DFT results

Crystal	Space group	Method	Cell volume per atom [Å³ per atom]	experiment
monoclinic Sn₂MoS₄Se₂	C2/m	r²SCAN+rVV10	23.0	-
rhombohedral GeBi₂Te₄	R3̄m	rev-vdW-DF2	32.5	volume 29.61 Å³/atom (diffraction)